Computed values

We ran TM on Ti₂PtPd in Cmmm, #65 and found that its density of states within about 0.2 eV of the Fermi level is 1.108 states/eV per atom and its mean Fermi velocity is 3.618 10⁵ m/s.
When copper chromium diselenide in R3m, #160 (under an applied pressure of 5 GPa) is calculated with LDA, the density of states within about 0.2 eV of the Fermi level is 0.228 states/eV per atom, the mean Fermi velocity is 1.968 10⁵ m/s, the spin polarisation near the Fermi level is 56.20 % and the largest spin moment on one atom is 2.710 μB.
We ran r2SCAN+D3(BJ)+SOC on Mg₃AgZn₂ in P4/mmm, #123 and found that its density of states within about 0.2 eV of the Fermi level is 0.262 states/eV per atom.
When A15 Fe in Pm-3n (+2.4% biaxial strain in the (001) plane) is calculated with optB86b-vdW, the density of states within about 0.2 eV of the Fermi level is 1.160 states/eV per atom, the spin polarisation near the Fermi level is -24.46 % and the largest spin moment on one atom is 2.447 μB. Experiment gives unstrained Fe (γ, Fm-3m) an ordered moment of 0.7 μB (for Fe, neutron diffraction).
When TaW₂Nb in Pm, #6 is calculated with r²SCAN, the density of states within about 0.2 eV of the Fermi level is 0.729 states/eV per atom, the mean Fermi velocity is 5.693 10⁵ m/s, the Drude plasma energy (mean over directions) is 7.459 eV and the resistivity times mean free path, ρλ (mean over directions) is 6.793 10⁻¹⁶ Ω m².
We ran LAK on L12 CrNi3 in Pm-3m (-2% uniaxial strain along [001]) and found that its density of states within about 0.2 eV of the Fermi level is 0.981 states/eV per atom, its mean Fermi velocity is 2.291 10⁵ m/s, its spin polarisation near the Fermi level is 50.81 % and its largest spin moment on one atom is 2.757 μB.
We ran PBEsol+SOC on TiNbV4 in F-43m and found that its density of states within about 0.2 eV of the Fermi level is 1.902 states/eV per atom.
We ran r²SCAN on Hf3Ru2Au in P4/mmm (on the lattice of Hf3Ru2Cu) and found that its density of states within about 0.2 eV of the Fermi level is 0.410 states/eV per atom.
When NbAuAl in I4mm, #107 is calculated with HSE12s, the density of states within about 0.2 eV of the Fermi level is 0.445 states/eV per atom and the mean Fermi velocity is 4.622 10⁵ m/s.
When LaHfAs in P4/nmm is calculated with r²SCAN, the density of states within about 0.2 eV of the Fermi level is 0.682 states/eV per atom, the Drude plasma energy (mean over directions) is 2.783 eV, the Drude plasma energy (in the basal plane) is 2.943 eV, the Drude plasma energy (along c) is 2.430 eV, the resistivity times mean free path, ρλ (mean over directions) is 25.30 10⁻¹⁶ Ω m² and the resistivity times mean free path, ρλ (in the basal plane) is 23.75 10⁻¹⁶ Ω m².
We ran TASK on C54 TiGe2 in Fddd (-1% uniaxial strain along [001]) and found that its density of states within about 0.2 eV of the Fermi level is 0.298 states/eV per atom.
We ran HSE on FePt₃B₂ in Fmm2, #42 and found that its density of states within about 0.2 eV of the Fermi level is 0.298 states/eV per atom, its spin polarisation near the Fermi level is -38.27 % and its largest spin moment on one atom is 3.408 μB.
We ran GGA-PBEsol on VW in Pm-3m and found that its density of states within about 0.2 eV of the Fermi level is 0.789 states/eV per atom, its mean Fermi velocity is 5.956 10⁵ m/s, its Drude plasma energy (mean over directions) is 7.904 eV and its resistivity times mean free path, ρλ (mean over directions) is 5.874 10⁻¹⁶ Ω m².
We ran HSE on Ti₆O in P3̄1m, #162 and found that its density of states within about 0.2 eV of the Fermi level is 0.451 states/eV per atom.
When GeHf2Te3 in P-3m1 is calculated with HSE, the density of states within about 0.2 eV of the Fermi level is 0.536 states/eV per atom, the shear modulus (Hill average) is 16.22 GPa, the Young's modulus (Hill average) is 43.24 GPa, the Poisson's ratio (Hill average) is 0.333, the longitudinal speed of sound in a polycrystal is 2.710 km/s and the transverse speed of sound in a polycrystal is 1.357 km/s.
We ran vdW-DF-cx on W₂IrCu in I4/mmm, #139 and found that its density of states within about 0.2 eV of the Fermi level is 1.058 states/eV per atom and its mean Fermi velocity is 3.246 10⁵ m/s.
When Sc₂AuAg in P4/mmm, #123 is calculated with HSE, the density of states within about 0.2 eV of the Fermi level is 0.546 states/eV per atom and the mean Fermi velocity is 6.342 10⁵ m/s.
We ran LDA on IrAl2 in Immm and found that its density of states within about 0.2 eV of the Fermi level is 0.179 states/eV per atom and its mean Fermi velocity is 7.871 10⁵ m/s.
We ran rVV10 on AgCuAl in P3̄m1, #164 and found that its density of states within about 0.2 eV of the Fermi level is 0.225 states/eV per atom.
When C15 NbCo2 in Fd-3m (+1% biaxial strain in the (001) plane) is calculated with LDA (VWN), the density of states within about 0.2 eV of the Fermi level is 1.608 states/eV per atom.
We ran GGA-PBEsol on Pt₂RhCu₅ in I4/mmm, #139 and found that its density of states within about 0.2 eV of the Fermi level is 0.860 states/eV per atom.
We ran GGA-PBEsol on SrMgAgAl2 in Imm2 (on the lattice of SrMgInAl2) and found that its density of states within about 0.2 eV of the Fermi level is 0.548 states/eV per atom, its Drude plasma energy (mean over directions) is 5.142 eV and its resistivity times mean free path, ρλ (mean over directions) is 13.40 10⁻¹⁶ Ω m².
We ran HSE on Nb₂VC₃ in P3̄m1, #164 and found that its density of states within about 0.2 eV of the Fermi level is 0.317 states/eV per atom, its shear modulus (Hill average) is 221.6 GPa, its Young's modulus (Hill average) is 543.4 GPa, its elastic constant C11 is 615.6 GPa, its elastic constant C12 is 170.3 GPa and its elastic constant C13 is 208.9 GPa.
We ran GGA-PBEsol on Hf₆PtAl₂ in P6̄2m, #189 (under an applied pressure of 6 GPa) and found that its density of states within about 0.2 eV of the Fermi level is 0.839 states/eV per atom.
We ran optB88-vdW on L21 Co₂FeAl (+1.5% strain applied along the [111] axis) and found that its density of states within about 0.2 eV of the Fermi level is 0.284 states/eV per atom, its mean Fermi velocity is 5.953 10⁵ m/s, its spin polarisation near the Fermi level is 51.35 %, its largest spin moment on one atom is 2.702 μB, its energy relative to the unstrained cell is 2.395 meV/atom and its uniaxial stress, positive in tension is 4.516 GPa. Experiment gives CoFe0.5Al0.5 (Pm-3m) an ordered moment of 2.68 μB (film, 10 nm, for Fe, 300 K, XMCD sum rules).
When MgPd₃Co₂ in P3̄m1, #164 is calculated with LDA (VWN), the density of states within about 0.2 eV of the Fermi level is 1.403 states/eV per atom, the spin polarisation near the Fermi level is -82.56 % and the largest spin moment on one atom is 1.886 μB.
We ran GGA-PBEsol on ScHf₃Ta₂ in P6̄2m, #189 and found that its density of states within about 0.2 eV of the Fermi level is 1.195 states/eV per atom, its Drude plasma energy (mean over directions) is 2.881 eV, its Drude plasma energy (in the basal plane) is 2.845 eV, its Drude plasma energy (along c) is 2.952 eV, its resistivity times mean free path, ρλ (mean over directions) is 14.23 10⁻¹⁶ Ω m² and its resistivity times mean free path, ρλ (in the basal plane) is 15.36 10⁻¹⁶ Ω m².
When Sr2Pd2Ag in Immm is calculated with HSE03, the density of states within about 0.2 eV of the Fermi level is 0.286 states/eV per atom.
We ran r²SCAN on MgNi₂P₂ in I4/mmm, #139 and found that its density of states within about 0.2 eV of the Fermi level is 0.406 states/eV per atom, its Drude plasma energy (mean over directions) is 5.068 eV, its Drude plasma energy (in the basal plane) is 4.691 eV, its Drude plasma energy (along c) is 5.749 eV, its resistivity times mean free path, ρλ (mean over directions) is 11.03 10⁻¹⁶ Ω m² and its resistivity times mean free path, ρλ (in the basal plane) is 12.98 10⁻¹⁶ Ω m².
When BaLaAu2Sn2 in P-3m1 is calculated with HSE, the density of states within about 0.2 eV of the Fermi level is 0.507 states/eV per atom.
When Ba₂NiZnAs₂ in P6̄m2, #187 is calculated with r²SCAN, the density of states within about 0.2 eV of the Fermi level is 0.549 states/eV per atom, the Drude plasma energy (mean over directions) is 2.713 eV, the Drude plasma energy (in the basal plane) is 3.135 eV, the resistivity times mean free path, ρλ (mean over directions) is 24.43 10⁻¹⁶ Ω m² and the resistivity times mean free path, ρλ (in the basal plane) is 19.54 10⁻¹⁶ Ω m².
When SrAg3Ga2 in P6/mmm is calculated with r²SCAN, the density of states within about 0.2 eV of the Fermi level is 0.461 states/eV per atom, the Drude plasma energy (mean over directions) is 5.311 eV, the Drude plasma energy (in the basal plane) is 4.445 eV, the Drude plasma energy (along c) is 6.716 eV, the resistivity times mean free path, ρλ (mean over directions) is 14.04 10⁻¹⁶ Ω m² and the resistivity times mean free path, ρλ (in the basal plane) is 16.41 10⁻¹⁶ Ω m².